YScO4 (Cm) (-1% biaxial strain in the (001) plane) was studied in HSE06 hybrid DFT, where its a equals 6.625 Å, its b-axis lattice constant equals 3.508 Å, its cell length c equals 6.009 Å, its ρ equals 4.732 g cm⁻³, its ⟨dNN⟩ equals 1.914 Å and its shortest bond length from O to its first coordination sphere equals 1.443 Å. FePdSe4 (P2_1/c) was studied in DFT (PBEsol), where its Debye temperature from elastic constants equals 354.1 K. Within MACE-MPA-0 (machine-learned potential), FeCo3Pt (P2_1/m) is found to have an enthalpy of formation of 0.0 eV/atom. Sr4MgSe5 (I4/mmm) was studied in MACE-MPA-0 (machine-learned potential), where its mean atomic volume equals 30 Å³ per atom. MgYRh2Ga2 (P-3m1) was studied in r2SCAN+SOC, where its mean atomic volume equals 18 Å³ per atom. In2S2Se (I41md) was studied in PET-OMat-S (machine-learned potential), where its polycrystalline shear modulus in the Voigt-Reuss-Hill approximation equals 3.84 GPa, its modulus of elasticity (Hill average) equals 10.73 GPa, its single-crystal elastic constant C11 equals 29.01 GPa, its single-crystal elastic constant C12 equals 16.29 GPa, its single-crystal elastic constant C13 equals 9.18 GPa and its single-crystal elastic constant C33 equals 30.38 GPa. zirconium monotelluride (P6_3mc) was studied in vdW-DF3-opt2, where its theoretical E_gap equals 0.0 eV. Cd6ZrO8 (Fm-3m) (at 2 GPa) was studied in HSE12s, where its theoretical E_gap equals 1.9 eV. Within HSE06 hybrid DFT, indium monosulfide (P4_12_12) is found to have a theoretical direct gap Eg,dir of 2.886 eV and a median energy of optical transitions of 5.646 eV. In the lab, InS (Pnnm) shows a smallest direct gap of 2.45 eV (single crystal, 290 K, electroreflectance). HfTa2SiC3 (R3m) was studied in SevenNet-l3i5 (machine-learned potential), where its enthalpy of formation equals -0.4 eV/atom. Within DFT (PBEsol), Li4Zn3 (P6/mmm) is found to have a wavenumber of the lowest-lying optical phonon at the Brillouin zone centre (negative if imaginary) of 78.38 cm-1. Within HSE06 hybrid DFT, SnPtSe4 (Imma) is found to have a theoretical E_gap of 1.1 eV.